Calculated properties

| Compound | Space group | Case | Functional | Remark | Calculated band-gap energy [eV] | measured |
|---|---|---|---|---|---|---|
| (110)-oriented VNb$_{5}$ surface | C2/m, no. 12 | 12.2 Å thick film | HSE06 | - | 0.00 | - |
| PtSnTiS$_{6}$ | R3, no. 146 | two-dimensional (2D) nanosheet, 2 ML | HSEsol | doubtful: the cells may differ in a second way, such as a distortion that only some of them made, so their differences needn't come from the stated change | 1.70 | - |
| Li2TeS3 | P21/c | - | sX-LDA | doubtful: the result may owe much to the strain of another method's geometry | 1.00 | band gap 1.95 eV (powder, diffuse reflectance) |
| (010)-oriented Y$_{6}$PSe$_{3}$S$_{2}$ surface | C2/m, no. 12 | 11.8 Å thick film | HSE06 | - | 0.00 | - |
| Cd3Zn2S3Te2 | Cm | (010) surface, 6.3 Å film | HISS | - | 3.04 | - |
| (100)-oriented CuNiSc surface | Cmcm, no. 63 | 7.9 Å thick film | r2SCAN | - | 0.00 | - |
| Nb$_{8}$TaTi$_{2}$ | C2/m, no. 12 | - | LDA | - | 0.00 | - |
| AlGdH$_{6}$ | R-3m, no. 166 | - | r2SCAN | - | 2.24 | - |
| (11-20)-oriented NiRu$_{3}$ surface | P-6m2, no. 187 | 6.7 Å thick film | HSE06 | - | 0.00 | - |
| Sn | P63/mmc | (0001) surface, 15.1 Å film, hydrogen-capped | WC | - | 0.00 | bulk Sn (α (gray tin), Fd-3m): band gap 0.0 eV (zero-gap) |
| (110)-oriented Al$_{2}$O$_{3}$ surface | C2/c, no. 15 | 9.3 Å thick film | sX-LDA | - | 5.19 | bulk Al2O3 (R-3c): band gap 8.8 eV |
| Zn$_{40}$Fe$_{4}$TiZr | F-43m, no. 216 | - | HSE06 | - | 0.00 | - |
| Sr2RuH6 | Fm-3m | (110) surface, 8.0 Å film | HSE06 | - | 2.85 | - |
| cubic Laves phase Ni$_{2}$Zr | - | - | r2SCAN | - | 0.00 | - |
| (101)-oriented PtIrZr$_{4}$ surface | P4/mcc, no. 124 | 6.3 Å thick film | HSE06 | - | 0.00 | - |
| Sc3TiIr4 | P4/mmm | (110) surface, 8.7 Å film | HISS | - | 0.00 | - |
| AgCu$_{3}$Ni$_{4}$Co$_{4}$Al$_{4}$ | Immm, no. 71 | - | r2SCAN | - | 0.00 | - |
| Al$_{2}$PAs | - | slab model of the (110) surface, thickness ≈ 8 Å, N substituted for the outermost As | HSE06 | - | 1.83 | - |
| CaK$_{2}$Br$_{4}$ | C2/m, no. 12 | - | N12-SX | - | 5.41 | - |
| AlInSc | - | slab model of the (11-20) surface, thickness ≈ 14 Å, Cd substituted for the outermost Al | optB88-vdW | - | 0.00 | - |
| (110)-oriented Zn$_{3}$CrZr$_{4}$ surface | P4/mmm, no. 123 | 6.9 Å thick film | HSE06 | - | 0.00 | - |
| GaRu$_{4}$Ta$_{2}$Zr | C2/m, no. 12 | - | PBEsol | - | 0.00 | - |
| (100)-oriented CoTa$_{4}$Si surface | I422, no. 97 | 9.2 Å thick film | HISS+SOC | - | 0.00 | - |
| Sr5Au4Ge | P4/mmm | (101) surface, 11.0 Å film | HSE06 | - | 0.00 | - |